Computed values

Q: What does r²SCAN give for HgZrS2 (P63/mmc) (no spin)?
A: The atomic volume is 26.0 Å3/atom.

Q: What does r2SCAN+U give for CoF4 (cobalt(IV) fluoride) (P-1, #2)?
A: The atomic volume is 11.6 Å3/atom.

Q: What does r2SCAN+rVV10 give for zavaritskite (BiOF) (P4/nmm)?
A: The atomic volume is 14.3 Å3/atom.
Experiment gives BiOF (P4/nmm) a volume of 14.66 Å³/atom (diffraction).

Q: What does r2SCAN+rVV10 give for NaLiBe2N2 (Aea2, #41)?
A: The atomic volume is 10.7 Å3/atom.

Q: What does r²SCAN give for CaMg2TeO6 (R3, #146)?
A: The atomic volume is 11.3 Å3/atom.

Task: estimate the GGA-PBE result for Li10Be2O7 (C2, #5).
Answer: atomic volume 8.8 Å3/atom

Q: What does HSE06 give for NaLi3(SO4)2 (C2)?
A: The atomic volume is 11.2 Å3/atom.

Q: What does r²SCAN give for BaCu2GeS4 (I-42m)?
A: The atomic volume is 21.4 Å3/atom.
As measured, BaCu2GeS4 (P31) has a volume of 21.65 Å³/atom (diffraction).

Q: What does r²SCAN give for DyO(OH) (P21/m, #11)?
A: The atomic volume is 11.0 Å3/atom.

Q: What does r2SCAN+rVV10 give for K2SiS3 (potassium metathiosilicate) (C2/m, #12)?
A: The atomic volume is 26.5 Å3/atom.

Q: What does r2SCAN+rVV10 give for Na2TlGaSe4 (I-4)?
A: The atomic volume is 28.3 Å3/atom.

Q: What does r²SCAN give for ZnS2O7 (zinc pyrosulfate) (P21/c, #14)?
A: The atomic volume is 14.6 Å3/atom.

Task: estimate the r2SCAN+U result for K8Ni2Mo3O16 (C2).
Answer: atomic volume 19.3 Å3/atom

Task: estimate the GGA-PBE result for K2LiVO4 (C2, #5).
Answer: atomic volume 22.3 Å3/atom
In the lab, K2LiVO4 (C2/m) shows a volume of 15.24 Å³/atom (diffraction).

Task: estimate the GGA-PBE result for CuAu-I-type MnPd.
Answer: atomic volume 14.6 Å3/atom
Experimentally, MnPd (P4/mmm) has a volume of 14.84 Å³/atom (diffraction).

Q: What does GGA-PBEsol give for D019 Co3Pt (P63/mmc, #194)?
A: The atomic volume is 11.7 Å3/atom.